Computed values

Within r2SCAN meta-GGA, Nb5N7 in C2/m is found to have a V/N of 12 Å³/atom.

Bi4Ti3O12 in I4/mmm was studied in r2SCAN meta-GGA, where its V/N equals 13 Å³/atom. As measured, Bi4Ti3O12 (Fmmm) has a volume of 12.97 Å³/atom (diffraction).

Within PBE0, chalcopyrite NaPN2 in I-42d, tetragonal is found to have a V/N of 11 Å³/atom. When NaPN2 (I-42d) is measured, the volume is 10.78 Å³/atom (diffraction).

HgLi4P2 in Pmn2_1, orthorhombic was studied in r2SCAN meta-GGA, where its V/N equals 16 Å³/atom.

Within r2SCAN meta-GGA, cubic MoLiCsO4 is found to have a V/N of 22 Å³/atom.

Within r2SCAN meta-GGA, Ca2Y7As6 in P-3m1 is found to have a V/N of 29 Å³/atom.

Ca3O2 in P-3m1, trigonal was studied in r²SCAN+rVV10, where its V/N equals 18 Å³/atom.

TlCs3As4F16 in P1, triclinic was studied in r2SCAN meta-GGA, where its V/N equals 20 Å³/atom.

KOCN in Pbcm, orthorhombic was studied in r2SCAN meta-GGA, where its V/N equals 16 Å³/atom.

Within r²SCAN+D4, Y2GeTe7 in Cmm2, orthorhombic is found to have a V/N of 30 Å³/atom.

Cs6OSe2 in P-3m1, trigonal was studied in HSE06+D3, where its V/N equals 36 Å³/atom.

Zn5Sb2Br4 in I-4, tetragonal was studied in r²SCAN+rVV10, where its V/N equals 28 Å³/atom.

LiSnCN3 in R3m, rhombohedral was studied in r2SCAN meta-GGA, where its V/N equals 12 Å³/atom.

Within r2SCAN meta-GGA, PtB in R-3m is found to have a V/N of 12 Å³/atom. In the lab, PtB (P63/mmc) shows a volume of 9.91 Å³/atom (diffraction).

CsSb2Br5Cl2 in Fmm2, orthorhombic was studied in r²SCAN+rVV10, where its V/N equals 35 Å³/atom.

La4O4SeS in P-3m1 was studied in r2SCAN meta-GGA, where its V/N equals 20 Å³/atom.

Ba2HfSnO6 in Fm-3m was studied in r2SCAN meta-GGA, where its V/N equals 14 Å³/atom.

Within r2SCAN meta-GGA, alpha-ThSi2 is found to have a V/N of 21 Å³/atom. As measured, it has a volume of 20.35 Å³/atom (diffraction).

InBiAg2S4 in P2/m, monoclinic was studied in r2SCAN meta-GGA, where its V/N equals 21 Å³/atom.

Within r²SCAN+rVV10, CsSi4Se10H3 in P1, triclinic is found to have a V/N of 28 Å³/atom.

La2Bi3Te3I9 in P31m was studied in HSE06+D3, where its V/N equals 39 Å³/atom.

Within r²SCAN+rVV10, SrTl4S3 in I4/mcm, tetragonal is found to have a V/N of 26 Å³/atom.

Within r²SCAN+rVV10, Ba2PCl in R-3m, rhombohedral is found to have a V/N of 35 Å³/atom. As measured, it has a volume of 35.15 Å³/atom (diffraction).

Within r²SCAN+rVV10, Y2CaTe2Se in Immm, orthorhombic is found to have a V/N of 28 Å³/atom.